DFT results

## GaW (#141)
DFT-PBEsol results
volume: 15.1 Å³/atom

## In2HfBr2I4 (C2/m)
MACE-MPA-0 (machine-learned potential) results
volume: 41.1 Å³/atom

## K2N2Ti (#164)
DFT-r2SCAN results
volume: 18.5 Å³/atom

## Ca3Mg (#63), +1.5% [001] uniaxial strain
DFT-r2SCAN results
volume: 38.3 Å³/atom

## MnRhAsO (Pmmn), spins parallel
DFT-r2SCAN results
volume: 17.7 Å³/atom

## Te2Zr (#166)
r²SCAN+D3(BJ) results
volume: 31.9 Å³/atom

## Co3Ga2In2 (#166), (10-10)-plane biaxial strain: +1.5%
DFT-PBEsol results
volume: 14.9 Å³/atom

## Al7P6Sb (Cm), +1.5% uniaxial strain along [010]
DFT-r2SCAN results
volume: 21.7 Å³/atom

## Ca5Ni2S12Sr3 (#155)
DFT-r2SCAN results
volume: 22.0 Å³/atom

## spinel GeNi2O4
WC results
volume: 9.9 Å³/atom

## Ti4AuAsC2 (P-6m2)
DFT-r2SCAN results
volume: 13.6 Å³/atom

## AsV (#109)
DFT-HSE06 results
volume: 14.5 Å³/atom

## ferroelectric H2KO4P
DFT-r2SCAN results
volume: 12.0 Å³/atom
experimental value: volume = 11.85 Å³/atom (diffraction)

## C6I6 (P21/c), -0.75% biaxial strain in the (001) plane
r²SCAN+D3(BJ)-ATM results
volume: 25.4 Å³/atom
experimental value: unstrained C6I6 (P21/c): volume = 25.07 Å³/atom (100 K, diffraction)

## AgGd2Zn (#123), (001)-plane biaxial strain: +1%
DFT-HSE06 results
volume: 24.6 Å³/atom

## Ta4CrFe3 (I4/mmm)
DFT-PBEsol results
volume: 13.9 Å³/atom